Simulation summary

potassium gadolinium oxide K3GdO3 (C2/m) by PBE+U → formation energy -2.20 eV per atom
tantalum vanadium oxide Ta3VO10 (Pm), -1.6% biaxial strain in the (001) plane by PBEsol → calculated smallest direct gap 1.660 eV
Na-Ga compound NaGa4 (I4/mmm), -0.5% uniaxial strain along [001] by PET-OMat-S (machine-learned potential) (remark: without LO-TO splitting) → highest zone-center phonon 225 cm⁻¹
Cd4MnS5 (R3m) by r2SCAN → magnetic moment 0.50 μB per atom
barium zirconium titanium oxide Ba2ZrTiO6 (P4/mmm) by PBE+U → calculated band gap 2.07 eV; vs experimental value: Ba2ZrTiO6 (alloy, Pm-3m): band gap 3.3 eV (diffuse reflectance)
calcium chloride CaCl2 (Fm-3m), +1% biaxial strain in the (001) plane by AM05 → static dielectric constant 11.6; vs experimental value: unstrained CaCl2 (deformed rutile, Pnnm): static permittivity 10.5
BiSbO4 (P-4m2) by PBEsol → density of states within about 0.2 eV of the Fermi level 0.267 states/eV per atom
ZrSiO4 (P2) by PBEsol → mean distance from the Zr site to its 4 nearest neighbours 1.969 Å
W4S3Se5 (P3m1), +1.5% uniaxial strain along [0001] by rev-vdW-DF2 → volume 19.9 Å³ per atom
B2 YZn (Pm-3m) by r2SCAN → volume 22.7 Å³ per atom; vs experimental value: volume 22.90 Å³/atom (diffraction)
full-Heusler TiFe2Sn by LDA (remark: doubtful) → density of states within about 0.2 eV of the Fermi level 0.161 states/eV per atom
In (R-3m) by PBE+D3(BJ) → volume 26.3 Å³ per atom; vs experimental value: In (I4/mmm): volume 26.14 Å³/atom (diffraction)
cubic perovskite BaTiO3, -1.2% biaxial strain in the (001) plane by CHGNet 0.3.0 (machine-learned potential) → energy relative to the unstrained cell 3.288 meV/atom, mean in-plane stress, positive in tension -3.348 GPa
Ni4TiGeO8 (F-43m) by RPBE (remark: not the ground state) → magnetic moment 0.57 μB per atom
InSbO2Te2 (Cmmm) by MACE-MPA-0 (machine-learned potential) → lowest optical phonon at the zone centre (negative if imaginary) -60.34 cm⁻¹
yttrium scandium indium arsenide YSc2InAs4 (I4/mmm) by PET-MAD-S 1.6 (machine-learned potential) → formation energy -1.19 eV per atom
titanium chromium nitride Ti2CrN3 (Immm) by LDA → magnetic moment 0.32 μB per atom
barium lanthanum niobium sulfide Ba2LaNbS6 (C2/m), +1.6% biaxial strain in the (001) plane, other dimensions held by PBE → electron effective mass 0.52 electron masses
SnSi4Ge5 (R3m), -0.5% biaxial strain in the (10-10) plane by GFN1-xTB (tight binding) → volume 23.9 Å³ per atom
Al3PAs2 (I-4m2), +2.25% uniaxial strain along [100] by HSE06@PBE → calculated band gap 1.95 eV
wurtzite MgTe by PBEsol → lowest optical phonon at the zone centre (negative if imaginary) 36.35 cm⁻¹, mean electronic relative permittivity 5.574
potassium sodium chloride KNa2Cl3 (Immm), +1% uniaxial strain along [100] by PBEsol → lattice constant a 4.113 Å, lattice constant b 5.892 Å, lattice constant c 12.28 Å, density 2.136 g/cm³, mean distance to the nearest neighbour 2.821 Å, shortest distance from K to its first shell of neighbours 2.946 Å
CsPbFBr2 (P4/mmm), -1.5% uniaxial strain along [110] by MACE-MPA-0+D3(BJ) (machine-learned potential) → volume 35.4 Å³ per atom
Co-Pd compound CoPd (Cmmm), -1% uniaxial strain along [001] by PBEsol → volume 12.6 Å³ per atom
Hg2Zn6S7Se (P3m1), +1% biaxial strain in the (11-20) plane by HSE06@PBE → calculated smallest direct gap 1.588 eV
GaAlN2 (P3m1) by HSE06@PBE → calculated smallest direct gap 3.832 eV
Sn2S3Se (Pm) by PBE+D3 (remark: doubtful) → electron effective mass 0.34 electron masses
potassium tin phosphide KSn3P3 (Pnma), -3.6% uniaxial strain along [010] by PBEsol → calculated band gap 1.31 eV
silver copper oxide AgCuO (Cmme), +2% uniaxial strain along [001] by PBEsol → lattice constant a 5.913 Å, density 7.045 g/cm³, mean distance to the nearest neighbour 1.906 Å, shortest distance from Cu to its first shell of neighbours 1.809 Å, longest distance from Cu to its first shell of neighbours 1.809 Å, mean transverse strain -0.695 %
ZrPt2NiSi4 (Pm), +2.4% uniaxial strain along [001] by r2SCAN → density of states within about 0.2 eV of the Fermi level 0.505 states/eV per atom
titanium niobium vanadium oxide Ti2NbVO8 (Pmmm) by PBEsol → lattice constant a 2.944 Å, lattice constant b 6.530 Å, lattice constant c 6.596 Å, density 4.813 g/cm³, mean distance to the nearest neighbour 1.960 Å
fluorite-type SnO2 (Fm-3m) by SevenNet-l3i5 (machine-learned potential) → volume 11.3 Å³ per atom; vs experimental value: SnO2 (P42/mnm): volume 11.92 Å³/atom (diffraction)